Simulation summary

Task: estimate the GW (G0W0@r2SCAN) result for an atomically thin sheet of boron monoselenide in Fmm2 (2-layer stack) (remark: doubtful: the result may owe much to the strain of another method's geometry).
Answer: calculated lowest direct band-gap energy E_dir 4.533 eV

Task: estimate the HSE06+D3 result for an atomically thin sheet of As1 I1 Te1 in P21/m (4-layer stack).
Answer: calculated lowest direct band-gap energy E_dir 1.393 eV

Q: What does r2SCAN+SOC give for the (100) surface of Al1 As1 B2 P2 in C2 (5.1 Å thick)?
A: The calculated lowest direct band-gap energy E_dir is 0.277 eV.

Q: What does HSE06 give for the (11-20) surface of Al5 As2 P2 Sb1 in R3m (8.0 Å thick)?
A: The calculated lowest direct band-gap energy E_dir is 1.831 eV.

Task: estimate the HISS result for an atomically thin sheet of Bi1 Br6 Rh1 in C2 (3-layer stack).
Answer: calculated lowest direct band-gap energy E_dir 3.144 eV and reciprocal of the direction-averaged inverse hole effective mass 5.036 m_0

Task: estimate the rev-vdW-DF2 result for Bi1 I2 S2 Sb1 in Pmn21.
Answer: calculated lowest direct band-gap energy E_dir 1.611 eV

Task: estimate the HSE06@PBE result for the (10-10) surface of magnesium sulfide in P63mc (3.5 Å thick).
Answer: calculated lowest direct band-gap energy E_dir 2.126 eV

Q: What does PBEsol give for the (11-20) surface of SnGeSeTe in R3m (4.2 Å film)?
A: The calculated lowest direct band-gap energy E_dir is 0.855 eV.

Task: estimate the HSE06+D3 result for an atomically thin sheet of C3NH5Br in P-1 (2-layer stack).
Answer: calculated lowest direct band-gap energy E_dir 4.951 eV

Task: estimate the HSE06+D3 result for an atomically thin sheet of Ga2 I6 Sn1 in R3 (1 layer thick).
Answer: calculated lowest direct band-gap energy E_dir 3.151 eV and reciprocal of the direction-averaged inverse hole effective mass 2.094 m_0

Task: estimate the HSE06 result for the (010) surface of Al4 Ga1 P2 Sb3 in Cm (8.3 Å thick).
Answer: calculated lowest direct band-gap energy E_dir 1.725 eV

Q: What does HSE06 give for Ag1 In1 Te3 Zn1 in Cm?
A: The calculated lowest direct band-gap energy E_dir is 1.002 eV.

Task: estimate the HSE06 result for the (110) surface of lautite (CuAsS) (5.3 Å thick).
Answer: calculated lowest direct band-gap energy E_dir 1.095 eV

Q: What does HSEsol give for the (110) surface of Cs1 H2 K1 Pd1 in I4mm (9.0 Å thick)?
A: The calculated lowest direct band-gap energy E_dir is 2.076 eV.

Task: estimate the TASK result for Ir1 Sb1 Te1 in P213.
Answer: calculated lowest direct band-gap energy E_dir 1.553 eV

Q: What does SCAN+rVV10 give for LaAlWO6 in P312?
A: The calculated lowest direct band-gap energy E_dir is 3.567 eV.

Q: What does HSE06 give for the (010) surface of In3Al2N2P3 in Imm2 (7.7 Å film)?
A: The calculated lowest direct band-gap energy E_dir is 1.109 eV.

Task: estimate the r2SCAN result for the (100) surface of Al2 In1 N1 P2 in Imm2 (5.6 Å thick).
Answer: calculated lowest direct band-gap energy E_dir 1.408 eV

Task: estimate the HSE06 result for As4 Ge1 Sn1 Zn2 in I-4.
Answer: calculated lowest direct band-gap energy E_dir 0.826 eV

Q: What does HSE06 give for Al4 As3 In1 Sb2 in C2?
A: The calculated lowest direct band-gap energy E_dir is 1.961 eV.

Task: estimate the BEEF-vdW result for the (100) surface of Pb2 S1 Se1 in Fmmm (10.6 Å thick) (remark: doubtful: the gap is so narrow that the bands may be crossed or inverted).
Answer: calculated lowest direct band-gap energy E_dir 0.185 eV
Experiment gives bulk PbS0.5Se0.5 (alloy, Fm-3m) a band gap of 0.33 eV (300 K).

Task: estimate the PBEsol result for the (010) surface of Cs1 In1 P2 Zn1 in C2/m (4.2 Å thick).
Answer: calculated lowest direct band-gap energy E_dir 1.417 eV

Q: What does HISS give for the (001) surface of Ba1 S4 Ti1 in C2/c (8.3 Å thick)?
A: The calculated lowest direct band-gap energy E_dir is 2.781 eV.

Q: What does HSE06 give for the (100) surface of Ba2 Cu2 O3 in C2/m (19.4 Å thick)?
A: The calculated lowest direct band-gap energy E_dir is 3.475 eV.

Q: What does LDA give for the (001) surface of In2 S2 Se1 in C2/c (8.9 Å thick)?
A: The calculated lowest direct band-gap energy E_dir is 1.441 eV.

Q: What does PBEsol give for the (100) surface of K2 Pd1 S2 in Immm (7.2 Å thick)?
A: The calculated lowest direct band-gap energy E_dir is 0.684 eV.

Q: What does HSE12 give for Ag1 I5 Na4 in R-3m?
A: The calculated lowest direct band-gap energy E_dir is 4.058 eV and the reciprocal of the direction-averaged inverse hole effective mass is 1.095 m_0.

Q: What does sX-LDA give for Mg5 S1 Se4 in Immm?
A: The calculated lowest direct band-gap energy E_dir is 2.125 eV.

Q: What does HSE06 give for the (010) surface of thallium(I) fluoride in Pmmn (13.3 Å thick)?
A: The calculated lowest direct band-gap energy E_dir is 4.625 eV.

Task: estimate the HSEsol result for the (110) surface of lithium cadmium borate in P-1 (4.4 Å thick).
Answer: calculated lowest direct band-gap energy E_dir 4.045 eV

Task: estimate the HSE06 result for the (100) surface of Al5AsSb4 in Imm2 (8.6 Å film).
Answer: calculated lowest direct band-gap energy E_dir 1.457 eV

Task: estimate the HISS result for the (110) surface of O6 Pb1 Ra2 Te1 in Fm-3m (6.2 Å thick).
Answer: calculated lowest direct band-gap energy E_dir 4.415 eV